At the r2SCAN level, the vacancy-ordered double perovskite Rb2SnBr6(111) surface (space group Fm-3m, #225) (film 12.3 angstroms in thickness) shows an EA of 4.72 eV.
According to r²SCAN+D3(BJ), a sheet of orthorhombic Sb2Te3 (space group Pnma, #62) (1-layer-thick film) has an ionization energy of 4.94 eV.
According to PBEsol, an In-for-Si substitution (InSi) (site 1 of 2) in 4H-SiC (doped at 1 in 16, biaxially strained by +1% in the (0001) plane) has a unit-cell parameter a of 3.110 Å, a c of 10.24 Å, an average nearest-neighbor distance at the 4-coordinate dopant site of 2.118 Å and a ΔV_atom/V_atom of 1.566 %.
According to SevenNet-0 (machine-learned potential), B1 InN has an E_form of 0.25 eV per atom. In the lab, InN (P63mc) shows a formation enthalpy of -4.8 kcal/mol (298 K).
According to PBE, the trigonal W2Ta(10-10) surface (space group P-3m1, #164) (film 15.8 angstroms in thickness) has an E_vac − EF of 4.19 eV.
According to PBEsol, the orthorhombic Y2AlSi2(100) surface (space group Immm, #71) (film 6.1 angstroms in thickness) has an E_vac − EF of 3.37 eV.
According to revPBE+D3(BJ), a Sb-for-Se substitution (SbSe) (site 2 of 2) in tetragonal ordered SrSe0.5S0.5 (space group P4/nmm, #129) (doped with 12.5% antimony) (remark: doubtful: the moment doesn't fit the electron count, so bands are partly filled on this k-mesh) has a calculated largest eigenvalue gap in the neighborhood of the Fermi level of 1.575 eV and a calculated energy of the lowest unoccupied state relative to the highest occupied state of 0.000 eV.
According to PBE, Ag (space group Im-3m) has an atomic volume of 18.0 Å³/atom. Measurements on Ag (Fm-3m) find a volume of 17.06 Å³/atom (diffraction).
At the LDA level, TiSn3S6Se2 (space group Cm) shows a calculated energy of the lowest unoccupied state relative to the highest occupied state of 0.000 eV.
According to LDA, monoclinic ordered GeSn1.5Si0.5N4 (space group Pm, #6) (remark: doubtful: it includes the strain energy of another functional's geometry) has an E_form of -0.37 eV per atom.
At the PBE level, the (100) surface of ZrMoTe8 (space group P422) (6.6 Å film) shows an average DOS within approximately ±0.2 eV of the Fermi level of 0.632 states/eV per atom.
At the PBE level, the (100) surface of LiBeP (space group P4/nmm) (5.4 Å film) shows a surface energy per unit area of 0.80 J/m2.
At the PBEsol level, Ga substituting for Ge (next to 1 Ge and 3 Si) in Ge2Si5 (space group R-3m) (25% Ga) shows a unit-cell parameter a of 3.876 Å, a c of 67.05 Å, an average nearest-neighbor distance at the 4-coordinate dopant site of 2.426 Å and a ΔV_atom/V_atom of 0.191 %.
According to MACE-MPA-0+D3(BJ) (machine-learned potential), monoclinic Ga2Al2GeO8 (space group C2/m, #12) has an atomic volume of 10.4 Å³/atom.
According to PBE, the orthorhombic CeSi(001) surface (space group Pnma, #62) (film 5.9 angstroms in thickness) has a total magnetic moment per atom of 0.61 μ_B/atom.
At the SCAN level, monoclinic AlNbTe4 (space group P2/m, #10) shows an average DOS within approximately ±0.2 eV of the Fermi level of 0.326 states/eV per atom.
At the PBE level, hexagonal Pd2BiSb (space group P-6m2, #187) shows a unit-cell parameter a of 4.215 Å and a c of 5.778 Å.
At the LDA level, a Nb-for-Hf substitution (NbHf) in trigonal HfTaS3Se (space group P3m1, #156) (1 out of 4) (remark: doubtful: it includes the strain energy of another functional's geometry) shows a ΔE_sub of 1.57 eV.
According to r2SCAN, the (0001) surface of dhcp Al (space group P63/mmc) (4.6 Å film) has a mean nearest-neighbour (NN) spacing of 2.822 Å, a height difference between the highest and lowest nuclei in the film of 2.378 Å and a minimum interatomic distance of 2.822 Å.
According to PBE, a sheet of monoclinic HfPt2S6 (space group C2/m, #12) (2 layers thick) has an EA of 4.91 eV.
According to PBEsol, tetragonal YVO4 (space group I41/amd, #141) has an average electronic part of the relative permittivity of 4.319, a n∞ (orientational average) of 2.078 and a ne − no of 0.210. Measurements on YVO4 (I41/amd) find a refractive index of 2.1 (tetragonal, single crystal, average index) and a size of the birefringence of 0.23 (tetragonal, single crystal, at 589 nm).
According to LAK, monoclinic Fe3Ni2 (space group C2/m, #12) has an average DOS within approximately ±0.4 eV of the Fermi level of 0.778 states/eV per atom, a spin polarisation in the vicinity of the Fermi level of -67.76 % and a largest on-site spin moment of 2.924 Bohr magnetons. Measurements on Fe0.6Ni0.4 (alloy, Fm-3m) find an ordered moment of 2.44 μB (polycrystal, for Fe, 298 K, disordered, neutron scattering).
According to PBEsol, the trigonal BaCa2F6(10-10) surface (space group P-3m1, #164) (film 7.0 angstroms in thickness) has a surface energy per unit area of 0.53 J/m2.
At the PET-OMat-S (machine-learned potential) level, a neutral Cr-on-Ni antisite in Ti4CrFe2Ni (space group R3m) (32-atom cell, from the pure elements) shows a formation enthalpy of 0.76 eV.